Calculated properties

CoNi2Cu4 (space group Immm, #71) was studied in PBEsol, where its cell volume per atom equals 11 Å³/atom. Measurements on WB4 (P63/mmc) find a volume of 7.42 Å³/atom (diffraction). Within r2SCAN, WB4 (space group Immm, #71) is found to have a cell volume per atom of 9 Å³/atom. In experiments on V3Pt (Pm-3n), the volume is 13.95 Å³/atom (diffraction). Within HSE03, A15 V3Pt (space group Pm-3n) is found to have a cell volume per atom of 14 Å³/atom. Within LDA, Hf3TiO8 (space group Immm, #71) is found to have a cell volume per atom of 12 Å³/atom. Within PBEsol, Hf2CoRh (space group P4/mmm, #123) is found to have a cell volume per atom of 16 Å³/atom. V2MnSi6 (space group C222, #21) was studied in PBEsol, where its cell volume per atom equals 12 Å³/atom. ZrTi5Pt4Ni2 (space group Pm) was studied in r2SCAN, where its cell volume per atom equals 16 Å³/atom. Within HSE06, KRbAl2As2O (space group P-1, #2) is found to have a cell volume per atom of 24 Å³/atom.